DFT results

Compound  experiment  Theory  Calculated smallest direct gap [eV]
magnesium metagermanate ilmenite  MgGeO3 (Pbca): optical gap = 5.68 eV (polycrystal, 295 K, diffuse reflectance)  hybrid DFT (HSE06)  6.152